Calculated properties

* PbCdS2 (P4/mmm), on the lattice of PbCdSe2: GGA-PBEsol density of states within about 0.2 eV of the Fermi level 0.139 states/eV per atom
* W₄Cr intermetallic (R-3m, no. 166), -3% (11-20) biaxial strain, out-of-plane dimension fixed: PET-OMat-S (machine-learned potential) energy relative to the unstrained cell 59.93 meV/atom, mean in-plane stress, positive in tension -22.64 GPa
* KSrZrNbO₆ (F-43m, no. 216): r²SCAN (remark: doubtful) hole mass (harmonic mean over directions) 1.409 m_e
* wolframite NiWO₄, +3% [100] uniaxial strain: r2SCAN+rVV10 (remark: not the ground state) largest spin moment on one atom 1.653 μB; vs experiment: NiWO4 (P2/c): ordered moment = 2.25 μB (for Ni, by neutron diffraction, on a single crystal)
* thorium germanide Th₃Ge₂ (P4/mbm, no. 127), -2.25% equibiaxial strain in (001): GGA-PBEsol (remark: without LO-TO splitting) highest zone-center phonon frequency 214 cm-1
* Ru₃Ni₅Ge₂Si₂ (P3m1, no. 156): GGA-PBEsol density 9.284 g/cm³, mean distance to the nearest neighbour 2.398 Å, lattice constant a 3.997 Å, lattice constant c 10.32 Å, mean distance from the Ru site to its first shell of neighbours 2.613 Å
* tantalum tungsten silicide TaWSi₄ (Cmmm, no. 65): GGA-PBE density of states within about 0.2 eV of the Fermi level 0.238 states/eV per atom
* gallium phosphide GaP (R-3m, no. 166): CHGNet 0.3.0 (machine-learned potential) shear modulus (Hill average) 16.49 GPa, Young's modulus (Hill average) 45.25 GPa, elastic constant C11 87.34 GPa, elastic constant C12 48.98 GPa, elastic constant C13 42.80 GPa, elastic constant C33 85.69 GPa; vs experiment: GaP (F-43m): shear modulus = 56.5 GPa, Young's modulus = 140 GPa